{"compound": "MnS", "space_group": "Fm3̄m", "method": "PBEsol", "N(E) within ~0.2 eV of E_F [states/eV per atom]": 0.713, "average band velocity magnitude at E_F [10⁵ m/s]": 5.903, "DOS spin polarization near E_F [%]": -26.58, "largest local magnetic moment (spin contribution) [μ_B]": 3.481, "experiment": "MnS (α, Fm-3m): ordered moment 5 μB (for Mn, low temperature, neutron diffraction)"}
{"compound": "CsCl-type CsBr", "method": "LDA", "volume [Å³ per atom]": 35.7}
{"compound": "α-quartz SiO₂", "method": "HSE06@PBE", "calculated smallest valence-to-conduction band gap at the same k-point [eV]": 7.833, "experiment": "SiO2 (P42/mnm): optical gap 8.75 eV (single crystal, 290 K, optical absorption threshold)"}
{"compound": "WO₃", "space_group": "Pm3̄m", "method": "PBE", "remark": "without LO-TO splitting", "top zone-centre optical mode [cm^-1]": 561}
{"compound": "PdP₂", "space_group": "C2/c", "system": "under biaxial strain of +1.5% in the (001) plane", "method": "LDA", "remark": "doubtful: the gap is so narrow that the bands may be inverted", "directional harmonic mean hole mass ⟨1/m_h*⟩⁻¹ [m₀]": 0.713}
{"compound": "Pt3TeSe5", "space_group": "P3m1", "system": "+2.4% biaxial strain in the (0001) plane", "method": "r2SCAN+D3(BJ)", "a-axis length [Å]": 3.881, "lattice parameter c [Å]": 14.78, "crystal density [g/cm³]": 9.545, "average nearest-neighbor distance [Å]": 2.565, "shortest Pt–neighbor distance in the first coordination shell [Å]": 2.549, "longest center-to-vertex distance in the Pt coordination polyhedron [Å]": 2.633}
{"compound": "Ba₂ScTaO₆", "space_group": "P4/mmm", "system": "-3.6% (001) biaxial strain, out-of-plane dimension fixed", "method": "PBE", "total energy per atom referenced to zero strain [meV per atom]": 51.64, "mean in-plane stress σ_∥ (positive = tensile) [GPa]": -17.31}
{"compound": "In₂SiGeO₇", "space_group": "Cm", "method": "mBJ", "electron effective mass [m₀]": 0.40}